Computed values

DFT (PBEsol) run on ORbTl (100) surface (P4/nmm, #129), 7.6 Å film finished: ionization potential = 3.6 eV
r²SCAN+D3(BJ) run on rutile-type IrO₂ finished: mean atomic volume = 11 A^3/atom [experimental value: volume 10.68 Å³/atom (diffraction)]
DFT (PBEsol) run on ordered TiSi₀.₈₇₅Ge₀.₁₂₅ (C2/m, #12) finished: lattice parameter a = 8.407 Å, cell parameter along the b axis = 7.218 Å, unit-cell parameter c = 7.570 Å
DFT (PBE) run on ordered Sn₀.₂₅Si₀.₇₅O₂ (Cmmm, #65), neutral silicon-site vacancy (site 2 of 2), 24-atom cell (remark: doubtful: the moment doesn't fit the electron count, so bands are partly filled on this k-mesh) finished: total spin magnetic moment of the cell = 3.741 μB, largest atomic spin magnetic moment = 0.384 μB
DFT (PBE) run on CoHf, (110) slab, about 9 Å thick finished: near-Fermi-level density of states (DOS, window half-width ≈ 0.2 eV) = 0.669 states/eV per atom
HSE06@PBE run on AsMgNa (100) surface (P4/nmm, #129), 10.9 Å film finished: computed min. direct gap = 1.471 eV
MACE-MPA-0 (machine-learned potential) run on As₂BSc (Cm, #8), cadmium on the scandium site (12-fold site), 1 in 9 finished: substitutional energy = 2.7 eV
DFT (PBE) run on NiSb₂ (010) surface (Pnnm, #58), 9.5 Å film finished: nearest-neighbor distance averaged over all atoms = 2.518 Å, extent of the slab's atomic coordinates along the surface normal = 8.119 Å, min. internuclear distance = 2.478 Å
DFT (r2SCAN) run on Ge₂Si₂Ti₃W (Pm, #6), antimony on the silicon site (next to 6 Si, 5 Ti and 1 W), 1 in 8 finished: lattice parameter a = 4.960 Å, cell parameter along the b axis = 3.080 Å, unit-cell parameter c = 8.177 Å, avg. dopant–NN distance (12 neighbors) = 2.899 Å, relative change in mean atomic volume = 1.903 %
DFT (PBEsol) run on CuRh2Se4 (Fd-3m), As substituting for Se, 12.5% As finished: near-Fermi-level density of states (DOS, window half-width ≈ 0.4 eV) = 0.349 states/eV per atom
DFT (PBE) run on rutile O₂V (P4₂/mnm, #136) (remark: doubtful: it includes the strain energy of another functional's geometry) finished: ΔE_f = -2.4 eV atom⁻¹ [experimental value: formation enthalpy -713 kJ/mol (tetragonal)]
BLYP run on Cu₂NiPt (010) surface (Cm, #8), 4.0 Å film finished: near-Fermi-level density of states (DOS, window half-width ≈ 0.2 eV) = 0.934 states/eV per atom, largest atomic spin magnetic moment = 0.702 μB